## C2HgN2S2 (space group P21/c), at the lattice parameters of C2HgN2Se2
evGW@r2SCAN results
theoretical smallest direct gap: 5.778 eV

## S (space group Cmcm), under 2 GPa pressure
r2SCAN results
theoretical smallest direct gap: 1.329 eV

## Au2BrI (space group P-421m), under uniaxial strain of -1% in the [110] direction
HSE06+D3(BJ) results
theoretical smallest direct gap: 2.656 eV
strain energy per atom: 0.167 meV/atom
uniaxial stress (+ tensile, − compressive): -0.191 GPa

## TiSb2O6F2 (space group P-3)
HISS results
theoretical smallest direct gap: 5.570 eV

## GaAl2N3 (space group Imm2), ε_biax = +2% in the (001) plane
r2SCAN results
theoretical smallest direct gap: 3.662 eV
experiment: GaAl2N3 (alloy, P63mc): band gap = 4.87 eV (film, optical transmittance and reflectance)

## Rb2YScS4 (space group P-3m1)
evGW@r2SCAN results
theoretical smallest direct gap: 5.216 eV

## NaCaAt3 (space group P63/mmc)
DD-r2SCANH results
theoretical smallest direct gap: 3.643 eV

## MgScNO (space group P4/mmm)
LDA results
theoretical smallest direct gap: 0.767 eV

## GaAlN2 (space group R-3m), under 3 GPa pressure
HSE06 results
theoretical smallest direct gap: 4.076 eV

## Na2LaInTe4 (space group P2/m)
M05-2X results
theoretical smallest direct gap: 2.911 eV

## BaZrN2 (space group P4/nmm), under 16 GPa pressure
PBEsol results
theoretical smallest direct gap: 0.733 eV
experiment: BaZrN2 (P4/nmm) at ambient pressure: smallest direct gap = 1.99 eV (298 K, diffuse reflectance)

## LaLuO3 (space group P-6m2)
HSE06 results
theoretical smallest direct gap: 3.543 eV
orientationally averaged effective hole mass (harmonic average): 1.628 mₑ
experiment: LaLuO3 (Pnma): optical gap = 5.6 eV (at an unstated temperature, on a single crystal)

## AlBN2 (space group Pmc21)
LDA results
theoretical smallest direct gap: 4.888 eV

## Li4BaN2 (space group I41/amd)
HSE06 results
theoretical smallest direct gap: 1.959 eV

## AlH3 (space group Immm)
N12 results
theoretical smallest direct gap: 2.368 eV
experiment: AlH3 (R-3c): optical gap = 3.72 eV (powder, UV-vis diffuse reflectance absorption edge)

## Pb3Zn2S5 (space group R3m)
HSE06 results
theoretical smallest direct gap: 1.744 eV

## CaYNO (space group P4/mmm)
HSE12s results
theoretical smallest direct gap: 1.879 eV

## YAlN2 (space group P3m1)
QSGW results
theoretical smallest direct gap: 4.197 eV

## double perovskite Ba2CdWO6
PBEsol+D3(BJ) results
theoretical smallest direct gap: 3.319 eV

## γ-H4NBr (space group P4/nmm)
B3LYP results
theoretical smallest direct gap: 5.910 eV

## CsIF6 (space group R-3), ε_biax = +2% in the (10-10) plane
evGW0@r2SCAN results
theoretical smallest direct gap: 7.446 eV

## GaSe (space group C2/m), at the lattice parameters of GaTe
HSEsol results
theoretical smallest direct gap: 1.305 eV
experiment: unstrained GaSe (phase not stated): smallest direct gap = 2.13 eV (single crystal, 10 K, direct, at zone centre, n=1 exciton energy plus binding energy, excitonic reflection spectrum)

## Cs2SeCl4Br2 (space group I4/mmm), +3% biaxial strain in the (001) plane
DSH results
theoretical smallest direct gap: 4.267 eV

## Bi2Sb4O8Se (space group P-1)
DD-r2SCANH+SOC results
theoretical smallest direct gap: 2.968 eV

## ZrSn2S3Se3 (space group P3m1)
sX-LDA results
theoretical smallest direct gap: 1.661 eV

## orthorhombic Sb2Se3 (space group Pnma), ε_biax = -1% in the (010) plane
sX-LDA results
theoretical smallest direct gap: 1.143 eV
experiment: unstrained Sb2Se3 (Pnma): smallest direct gap = 1.22 eV

## Au2MgSiS4 (space group Pmn21)
DD-PBE0+SOC results
theoretical smallest direct gap: 2.851 eV

## CdZn2S2Se (space group Imm2)
SCAN+rVV10 results
theoretical smallest direct gap: 1.682 eV

## Ga3BP4 (space group P-4m2)
DSH results
theoretical smallest direct gap: 1.496 eV

## Tl2Ga2Se3Te (space group R3m), ε_biax = +0.8% in the (0001) plane
HSE06+D3(BJ) results
theoretical smallest direct gap: 0.395 eV
strain energy per atom: 0.976 meV/atom
mean biaxial stress (tension positive): 0.702 GPa

## BaSrTe2 (space group P4/mmm)
sX-LDA results
theoretical smallest direct gap: 2.017 eV

## AlB4N5 (space group I-4m2), under uniaxial strain of -2% in the [110] direction
GW (G0W0 from r2SCAN) results
theoretical smallest direct gap: 5.297 eV